First-principles data

| Compound | Space group | measured | Functional | Result |
|---|---|---|---|---|
| Cd3(PO4)2 | P21/c | - | r2SCAN+rVV10 | theoretical density 5.26 g/cm3; energy relative to competing phases 42 meV/atom; cohesive energy 4.65 eV per atom |
| InSb(311) surface | - | - | r²SCAN | surface energy γ 0.5 J/m² |
| Ag2CdSiTe3S | Cm | - | DD-RSH-CAM with spin-orbit coupling | theoretical VBM–CBM gap 1.3 eV |
| Ti2Si2O7 | C2/m | - | r2SCANh | ΔEf -3.1 eV per atom |
| Ca2Y2Al4O11 | Cm | - | Boltzmann equation in r2SCAN | proportion of κL due to wave-like phonon tunnelling at 300 K (Boltzmann equation, r2SCAN) 32.60 %; highest-to-lowest directional ratio of lattice thermal conductivity κl at 300 K obtained by solving the BTE with r2SCAN force constants 1.19; worst-direction phonon thermal conductivity kph at 300 K (Boltzmann transport, r2SCAN) 2.67 W/m·K; average phonon linewidth-to-frequency ratio at 300 K from the Boltzmann transport equation with r2SCAN 4.36 %; mean phonon thermal conductivity at 300 K calculated with the r2SCAN functional 2.94 W/m·K |
| rhombohedral BiFeO3 | R3c | size of the birefringence = 0.34 (at 550 nm, optically negative, 297 K, retardation measured on an oblique cut); BiFeO3 (rhombohedral perovskite, R3c): refractive index = 2.6 (at 445 nm, 298 K, approximate peak value, sol-gel film on Si, trace Bi2Fe4O9, spectroscopic ellipsometry) | HSE06 with independent particles, at long wavelengths | Δn(ω→0) (IPA on HSE06 bands) 0.084; static refractive index (HSE06, independent-particle approximation) 2.39 |
| SrBiMnFeO6 | R3 | - | r2SCAN+U | shear modulus of elasticity 83 GPa; elastic modulus 212 GPa |
| HgThV2O8 | I-4m2 | - | r²SCAN | ΔEf -2.6 eV per atom |
| Pm3Er | P63/mmc | - | r2SCAN, Reuss's bound at 300 K | bulk modulus in the Reuss approximation at T = 300 K from the r2SCAN meta-GGA 34.8 GPa |
| CsPbPS4(100) surface | Pnma | - | r2SCAN+rVV10 | surface energy γ 0.2 J/m² |
| Ta2Ni3S8 | Pbam | - | r2SCAN's bands fitted to HSE06's (with spin-orbit coupling) | energy gap Eg of the band structure used, at the HSE06+SOC level 1.08 eV |
| TiVN2 | R-3m | - | r²SCAN | bulk elastic modulus 270 GPa |
| MnNiAs | Pnma | - | r²SCAN | largest atom-resolved magnetic moment 3.92 Bohr magnetons; magnetic polarization J 1.12 T; Fermi-level spin polarization magnitude 78 %; energy change from FM to the most stable non-FM ordering 18 meV per magnetic atom |
| CaPb2O2Cl2 | C2/m | - | BSE on r2SCAN | X-ray linear dichroism (XLD) at the chlorine K edge 0.19 Mb; E_CBM − E_peak for the first Cl K-edge XANES peak (BSE) -0.1 eV |
| Cu2InGaS4(001) surface | I-42m | - | r²SCAN | ionization potential (IP) 5.0 eV |
| Pd6Te(01-12) surface | R-3m | - | r²SCAN | surface energy γ 1.2 J/m² |
| HgSnAs2 | I-42d | - | HSE06 with spin-orbit coupling where it matters, at 300 K | hole density-of-states effective mass (HSE06) 0.47 m0 |
| Zr(SO4)2 | Pnma | - | r2SCAN+rVV10 | total magnetic moment per atom 0.0 μB/atom |
| ordered ZnTe0.8S0.2 | P3m1 | - | HSE06 with spin-orbit coupling where it matters, averaged at 300 K, over all directions | average hole effective mass (HSE06) 0.34 m0 |
| PtGeSe | Pca21 | - | strained cells' stresses (r2SCAN+rVV10) | longitudinal modulus used as AMSET input 246 GPa |
| SiAs4S7 | P-3m1 | - | r2SCAN with the gap of HSE06, with independent particles | thin-film extinction coefficient (k) at λ = 193 nm 2.06; optical constant n of the film at a wavelength of 193 nm 1.01 |
| MgCN2 | R-3m | - | HSE | total magnetic moment per atom 0.0 μB/atom |
| ThRe2Al2B | P4/mmm | - | derived from Eliashberg theory (on r2SCAN's linear response, with PBEsol's spin-orbit correction) | clean-limit depairing current density 0.00 MA/cm² |
| Be2SnGeSb4 | I-4 | - | r²SCAN | total magnetic moment per atom 0.0 μB/atom |